Simulation summary

When rhombohedral SrCrF6 in No. 148 is calculated with r²SCAN (remark: without LO-TO splitting), the highest zone-center phonon frequency is 618 cm⁻¹. We ran PET-MAD-S 1.6 (machine-learned potential) on cubic BAs (remark: without LO-TO splitting) and found that its highest zone-center phonon frequency is 676 cm⁻¹. In experiments on it, the highest zone-centre phonon is 698 cm⁻¹ (zinc blende, single crystal, 294 K, Raman spectroscopy). When hexagonal Zr2NTe in No. 194 is calculated with PET-MAD-S 1.6 (machine-learned potential) (remark: without LO-TO splitting), the highest zone-center phonon frequency is 443 cm⁻¹. When monoclinic Zr2As2O in No. 12 is calculated with PBEsol (remark: without LO-TO splitting), the highest zone-center phonon frequency is 586 cm⁻¹. When orthorhombic Mo2PdSi3 in No. 38 (cell parameters taken from Mo2GeSi3) is calculated with PBEsol (remark: without LO-TO splitting), the highest zone-center phonon frequency is 344 cm⁻¹. We ran PET-OMat-S (machine-learned potential) on rhombohedral Al5P3Bi2 in No. 160 (cell parameters taken from Al5P3Sb2) (remark: without LO-TO splitting) and found that its highest zone-center phonon frequency is 439 cm⁻¹. When cubic ZrPd3 in No. 221 is calculated with EAM (force field) (remark: without LO-TO splitting), the highest zone-center phonon frequency is 211 cm⁻¹. When monoclinic SrGa4O7 in No. 15 (+0.8% axial strain in the [001] direction) is calculated with r²SCAN (remark: without LO-TO splitting), the highest zone-center phonon frequency is 828 cm⁻¹.